Simulation summary

crystal, symmetry, system, theory, remark, result, expt.
B4C4CaTh, #83, "wavelength: 532, thickness: 10", DFT-PBEsol, -, least plasma energy over polarisations 3.74 eV; reflectance at 532 nm 26 %; plasmonic quality −ε1/ε2 at 532 nm 0.00; lightness L* 58; redness a* 1; yellowness b* -2, -
AgS2Y, #166, element: Ag, "PBEsol, harmonic", -, "lowest optical phonon at Γ (negative if imaginary) by PBEsol 42 cm⁻¹; highest phonon at Γ without the LO shift by PBEsol 273 cm⁻¹; lowest phonon among the waves that double the cell (negative if imaginary) by PBEsol -32 cm⁻¹; most imaginary phonon (negative, or 0 if there is none) by PBEsol -32 cm⁻¹; top of the phonon spectrum by PBEsol 297 cm⁻¹", -
Cu2FeGaTe4, #115, -, DFT-HSE06, -, calculated band gap 0.80 eV, -
CaZn2O3, R3m, -, DFT-r2SCAN, -, hole mass in the heaviest direction 3.77 mₑ; holes' distance to the next band at their edge 0.00 eV, -
AsF6K, #148, -, r2SCAN+rVV10, -, "lowest optical vibration 82 cm⁻¹; highest vibration at Γ, with the longitudinal shift 738 cm⁻¹; frequency of K in step with its own copies 125 cm⁻¹", -
KAlSiS4, I-4, -, DFT (LDA), -, energy of formation -1.04 eV per atom, -
Re2SSe3, #2, -, r2SCAN with spin-orbit coupling, -, spin splitting at the valence edge in r2SCAN 0.000 meV; Rashba coefficient of the valence edge in r2SCAN 0.00 eV Å; spin splitting at the conduction edge in r2SCAN 0.000 meV; Rashba coefficient of the conduction edge in r2SCAN 0.00 eV Å; valley splitting of the valence edge in r2SCAN 0.000 meV, -
Ba4KOSb3, #140, -, r2SCAN+rVV10, -, volume 35.9 Å³ per atom, -
CdCu4Sr4, #164, -, DFT-r2SCAN, -, energy of formation -0.08 eV per atom, -
K2TlSbO3, Cm, -, DFT-r2SCAN, -, calculated least direct gap 2.27 eV, -
rhombohedral GeTe, -, -, optB86b-vdW, -, energy of formation -0.10 eV per atom, formation enthalpy = -33.4 kJ/mol (298 K)
FO6P2Y, #24, -, DFT-r2SCAN, -, static permittivity 6.5, -
AuCa2In, #123, -, DFT-PBE, -, energy of formation -0.63 eV per atom, -
In2Pt3Sr, #183, -, DFT-r2SCAN, -, calculated band gap 0.00 eV, -
AsBiBr2Cd, #156, -, DFT-r2SCAN, -, "hole mass in the heaviest direction 0.70 mₑ; density-of-states mass of the holes 2.96 mₑ; holes' distance to the next band at their edge 0.00 eV; holes' least distance to the next band, among the states near their edge 0.00 eV; mean hole mass within the layers 0.67 mₑ", -
Ti2Ni2InSb, P-4m2, -, DFT-HSE06, -, calculated least direct gap 0.55 eV, -
KNaS, #129, -, DFT-r2SCAN, -, density 2.02 g/cm³; energy above competing phases 6 meV/atom; cohesive energy 2.92 eV/atom, -
SbTiZr2, #82, -, DFT-r2SCAN, -, density 6.72 g/cm³; energy above competing phases 69 meV/atom; cohesive energy 5.15 eV/atom; states at Fermi level 0.66 per eV per atom, -
PbTeTh, #139, -, anisotropic Eliashberg theory in PBEsol, -, superconducting temperature by anisotropic Eliashberg theory 0.0 K, -
Ho2O7Ti2 pyrochlore, -, -, DFT-r2SCAN, 4f moments left out, net moment 0.00 μB per atom, -
AsNaS2, #9, -, DFT-r2SCAN, -, calculated band gap 1.82 eV, AsNaS2 (P21/c): band gap = 2.23 eV
ZnGa4, P4/mmm, -, r2SCAN+rVV10, -, energy of formation 0.10 eV per atom, -
BiF6NaRb2, #14, -, DFT-r2SCAN, -, energy of formation -2.84 eV per atom, -
AlF5Sr, #87, -, DFT-HSE06, -, calculated least direct gap 9.50 eV, -
AlCl6Cs3, #225, -, time-dependent LDA, -, main peak of electron energy loss by TDDFT 21.8 eV, -
Ag2SrSnS4, I222, -, DFT-HSE06, -, calculated band gap 1.11 eV, -
CaO9Sr4, #139, -, DFT-HSE06, -, net moment 0.00 μB per atom, -
AgCuLu2Te4, #10, -, DFT-HSE06, -, calculated least direct gap 1.49 eV, -
RbSrBiO3, P-3, -, DFT-r2SCAN, -, density 5.74 g/cm³; energy above competing phases 30 meV/atom; cohesive energy 4.19 eV/atom, -
O2Si, #12, -, r2SCAN+rVV10, -, calculated least direct gap 6.36 eV, "O2Si (P42/mnm): optical gap = 8.75 eV (single crystal, 290 K, optical absorption threshold)"
AsMgS3, #12, -, DFT-r2SCAN, -, volume 22.8 Å³ per atom, -
CCdMg6Ta2, #164, "wavelength: 532, thickness: 10", "PBEsol, for the best-conducting or the mean polarisation", -, energy of the lowest plasmon for the best-conducting or the mean polarisation 13.03 eV, -